According to hybrid DFT (HSE06), LiGd2RuO6 (P21/c) has a theoretical band gap of 2.6 eV.
At the r2SCAN+rVV10 level, Fe4Ir (I4/m) shows a theoretical band gap of 0.0 eV.
At the hybrid DFT (HSE06) level, tetragonal SrLi<sub>2</sub>GeS<sub>4</sub> (I-42m) shows a theoretical band gap of 3.2 eV. When SrLi2GeS4 (I-42m) is measured, the optical gap is 3.75 eV (at an unstated temperature, from the absorption edge).
At the G0W0 with spin-orbit coupling level, rhombohedral GaS (R3m) shows a theoretical band gap of 2.5 eV. In the lab, GaS (3-layer polytype, R3m) shows a band gap of 2.53 eV (nanostructure, optical).